Computed values

[DFT (PBEsol)] Ca₂RuZnO₆ (#87), fixed Sr₂RuZnO₆ cell: D(E) averaged from about 0.2 eV below to about 0.2 eV above E_F = 0.416 states/eV per atom, spin polarisation near the Fermi level = 96.32 %, largest on-site spin moment = 1.098 μ_B
[PET-OMat-S (machine-learned potential)] infinite-layer LaNiO₂, -2.4% (001) biaxial strain: volume per atom = 13.0 Å^3/atom
[DFT (PBEsol)] Gd3YIr6Ga2 (R3m): formation enthalpy = -0.81 eV/atom
[DFT (PBEsol)] ordered ZnS₀.₂Se₀.₈ (#82): Debye characteristic temperature from elastic data = 287.4 K
[r2SCAN meta-GGA] Mg₂GaPN₄ (#31), +1.6% (001) biaxial strain: calculated min. direct gap = 2.922 eV
[HSE06 hybrid DFT] γ-TiCu (#129), +1.5% (110) biaxial strain: lowest Γ-point phonon frequency excluding acoustic modes (imaginary reported as negative) = 168.5 cm⁻¹
[GFN1-xTB (tight binding)] rucklidgeite (PbBi₂Te₄) (remark: without LO-TO splitting): highest Γ-point phonon frequency = 190 cm⁻¹
[DFT (PBEsol)] Pb2Cl5F (I4mm): direction-averaged hole mass m_h (harmonic mean) = 1.287 m_0, maximum phonon frequency at Γ (simulation cell) = 348.4 cm⁻¹
[optB86b-vdW] ordered Nb₀.₅Ta₀.₅Mo₂ (#156): D(E) averaged from about 0.2 eV below to about 0.2 eV above E_F = 0.497 states/eV per atom
[r2SCAN meta-GGA] TiRuC (#31): formation enthalpy = -0.52 eV/atom
[DFT (PBEsol)] MgAl₂Se₄ (#121) (remark: doubtful): direction-averaged hole mass m_h (harmonic mean) = 0.866 m_0
[SCAN] ordered PtS₀.₇₅Se₀.₅Te₀.₇₅ (#156) (remark: doubtful): D(E) averaged from about 0.4 eV below to about 0.4 eV above E_F = 0.431 states/eV per atom
[HSE06 hybrid DFT] trilithium tantalate (#12): calculated band-gap energy = 3.82 eV [measured: Li3TaO4 (alloy, Fm-3m): band gap 4.65 eV]
[PBEsol+D4] bromine(I) chloride (#63), (100)-plane biaxial strain: +1%, cell clamped out of plane (remark: doubtful: it relaxed to a cell whose proportions differ from the given one's by over 8%): energy relative to the unstrained structure = 0.593 meV/atom, mean in-plane stress (negative in compression) = 0.340 GPa
[MACE-MPA-0 (machine-learned potential)] LaAg₂Pt₃ (#65) (remark: without LO-TO splitting): highest Γ-point phonon frequency = 221 cm⁻¹
[r2SCAN+rVV10] ordered Mg₀.₅Hg₀.₅Se₀.₇₅Te₀.₂₅ (#156): average electron effective mass = 0.06 m_0